Simulation summary

C18H10F3NO6S4 (P-1), under 2 GPa / M06-HF / calculated lowest direct bandgap 6.708 eV
Sc2O3 (R-3) / DFT (LDA) / calculated lowest direct bandgap 4.060 eV; vs experiment: Sc2O3 (cubic, Ia-3): band gap = 6.0 eV
C34H44 (P-1), under 3 GPa / evGW0@r²SCAN / calculated lowest direct bandgap 3.050 eV
SiSSe (P2_1/c) / LC-ωPBE / calculated lowest direct bandgap 8.943 eV / 50th-percentile optical transition energy 13.02 eV
Ga7InTe2Se6 (P3m1), under 2 GPa / HSE06+D3(BJ) / calculated lowest direct bandgap 0.796 eV
MoLiRbO4 (P31c), using the RbLiCrO4 cell parameters / DFT (PBEsol) / calculated lowest direct bandgap 4.622 eV
chalcopyrite GaAgS2 (I-42d), (100) plane strained biaxially by +3.6%, remaining dimensions unchanged / hybrid DFT (HSE06) / calculated lowest direct bandgap 2.062 eV / mh* (harmonic average over directions) 0.570 mₑ / 50th-percentile optical transition energy 6.668 eV; vs experiment: unstrained GaAgS2 (chalcopyrite, I-42d): band gap = 2.55 eV
Xe (Im-3m), under 1.5 GPa / HISS / calculated lowest direct bandgap 7.930 eV / 50th-percentile optical transition energy 11.40 eV; vs experiment: Xe (fcc, Fm-3m) at ambient pressure: band gap = 9.3 eV
As2S3 (P-1), +1.5% uniaxial strain along [010] / MS-B86bl / calculated lowest direct bandgap 2.558 eV; vs experiment: unstrained As2S3 (phase not stated): smallest direct gap = 2.8 eV (single crystal, absorption)
CO2 (Pa-3), at 2 GPa / DD-RSH-CAM / calculated lowest direct bandgap 12.47 eV
SnCaI4 (C2/m) / hybrid DFT (HSE06) / calculated lowest direct bandgap 2.921 eV / mh* (harmonic average over directions) 0.602 mₑ
B8 MgTe, +0.5% [1-100] uniaxial strain / WC / calculated lowest direct bandgap 1.881 eV; vs experiment: unstrained MgTe (F-43m): band gap = 3.67 eV (2 K)
pyrite-type PbO2 (Pa-3), +3% uniaxial strain along [111], other dimensions held / DFT (PBEsol) (remark: doubtful: the gap is so narrow that the bands may be crossed or inverted) / calculated lowest direct bandgap 0.133 eV
AlCd2NS2 (Cmc2_1), using the Zn2AlNS2 cell parameters / evGW0@PBEsol / calculated lowest direct bandgap 3.150 eV
Cu2ZnIn2Se5 (Cm), on the lattice of Cu2CdIn2Se5 / r²SCAN0 / calculated lowest direct bandgap 1.437 eV
BaSeCl (C2/m), using the BaSCl cell parameters / DFT (r2SCAN) / calculated lowest direct bandgap 2.205 eV
CCl3F3Ge (C2/m) / GW (G0W0 from r²SCAN) / calculated lowest direct bandgap 8.750 eV
PtSrF6 (Fm-3m), +1.5% (001) biaxial strain / DFT (LDA) / calculated lowest direct bandgap 2.465 eV
alpha-SnSe (Pnma), sheared by +2.25% between the [010] and [001] axes / hybrid DFT (HSE06) / calculated lowest direct bandgap 1.407 eV; vs experiment: unstrained SnSe (orthorhombic layered Pmcn, Pnma): smallest direct gap = 1.05 eV (300 K, polarised white-light reflection/transmission)
In4BaO7 (Pmmn) / hybrid DFT (HSE06) / calculated lowest direct bandgap 3.094 eV / 50th-percentile optical transition energy 9.630 eV
Al6P4SbAs (C222) / hybrid DFT (HSE06) / calculated lowest direct bandgap 1.807 eV / mh* (harmonic average over directions) 0.308 mₑ
C6H8I4Hg2N2 (P-1), under 2 GPa / HSE12 / calculated lowest direct bandgap 3.114 eV
Ga3Al5P7As (R3m), -1.5% biaxial strain in the (0001) plane / TM / calculated lowest direct bandgap 2.117 eV
C34H16 (P2_1/c) / r²SCAN+D3(BJ) / calculated lowest direct bandgap 1.545 eV
SrBaCl4 (P4/mmm), +0.8% (110) biaxial strain / PBE0 / calculated lowest direct bandgap 7.152 eV
Sr2GeO2Te2 (C2/m), under 6 GPa / DFT (r2SCAN) / calculated lowest direct bandgap 1.116 eV
Cd2TlCsSb2 (P-3m1), using the CsTlZn2Sb2 cell parameters / TASK / calculated lowest direct bandgap 1.405 eV
CaTiGe2O7 (C2), +1% biaxial strain in the (001) plane, other dimensions held / DFT (PBEsol) / calculated lowest direct bandgap 3.162 eV
Pt4SnS10 (C2/m), under 4.5 GPa / HSE06+D3(BJ) / calculated lowest direct bandgap 1.220 eV
guanajuatite (Bi2Se3), (001) plane strained biaxially by +1.5%, remaining dimensions unchanged / evGW0@r²SCAN (remark: doubtful: the step to a band edge, which was taken from another method's bands, may not hold here) / calculated lowest direct bandgap 1.465 eV; vs experiment: unstrained Bi2Se3 (quintuple-layer structure, R-3m): band gap = 0.3 eV (ARPES)
C10HgMn2O10 (P-1), +3% (010) biaxial strain / hybrid DFT (HSE06) / calculated lowest direct bandgap 3.711 eV
scheelite-type VScO4 / DFT (r2SCAN) / calculated lowest direct bandgap 2.729 eV; vs experiment: VScO4 (I41/amd): optical gap = 3.49 eV (77 K, lowest band of the luminescence excitation spectrum)